## orthorhombic BeSiO3 (space group Aem2, No. 39)
HSEsol results
atomic volume: 10.4 A^3/atom

## tetragonal Fe4Ni3Cu (space group I4/mmm, No. 139)
r²SCAN results
atomic volume: 11.3 A^3/atom

## TiNb3O6 (space group R-3)
HSE06 results
atomic volume: 12.9 A^3/atom

## orthorhombic Ag2SiTe2Se (space group Cmc21, No. 36)
HSEsol results
atomic volume: 27.4 A^3/atom

## ilmenite-type LiNbO3 (space group R-3)
HSE06 results
atomic volume: 11.2 A^3/atom
experiment: volume = 11.26 Å³/atom (diffraction)

## trigonal BaZn2P2 (space group P-3m1, No. 164)
r²SCAN results
atomic volume: 22.1 A^3/atom
experiment: BaZn2P2 (I4/mmm): volume = 21.37 Å³/atom (diffraction)

## orthorhombic HfTiO4 (space group Pca21, No. 29)
r²SCAN results
atomic volume: 10.8 A^3/atom

## tetragonal ZnGa2GeAs4 (space group I-4, No. 82)
r2SCAN+rVV10 results
atomic volume: 22.4 A^3/atom

## rhombohedral Ra4ZrTi2SnO12 (space group R-3m, No. 166)
HSE06 results
atomic volume: 13.9 A^3/atom

## orthorhombic Zn3In (space group Cmcm, No. 63)
r2SCAN+rVV10 results
atomic volume: 17.3 A^3/atom

## Ca3Al2Ge3O12 garnet
r²SCAN results
atomic volume: 11.1 A^3/atom

## Mg3B4 (space group R-3m)
rev-vdW-DF2 results
atomic volume: 11.3 A^3/atom